According to rev-vdW-DF2, BiFeO3 (P4mm) (+1.5% uniaxial strain along [100]) has a largest single-site spin moment (m_max) of 3.664 Bohr magnetons, a strain energy per atom of 1.203 meV per atom and a uniaxial stress σ (positive in tension) of 2.082 GPa. Experimentally, BiFeO3 (R3c) has an ordered moment of 3.9 μB (for Fe, give or take 0.2, including the spin that spreads onto neighbouring oxygen, at 5 K, by inelastic neutron scattering, on a single crystal). At the HSE06 hybrid DFT level, ordered MgSnP₁.₅Sb₀.₅ (C2) shows a calculated direct band gap of 1.512 eV. At the SevenNet-l3i5 (machine-learned potential) level, CsKSF₆ (P312) (remark: without LO-TO splitting) shows a maximum zone-center phonon frequency (no LO-TO splitting) of 532 cm⁻¹. According to r2SCAN meta-GGA, cubic titanium disulphide (ε_biax = -1% in the (110) plane) has a strain energy per atom of 1.721 meV per atom and a direction-averaged in-plane stress σip (positive for tension) of -1.202 GPa.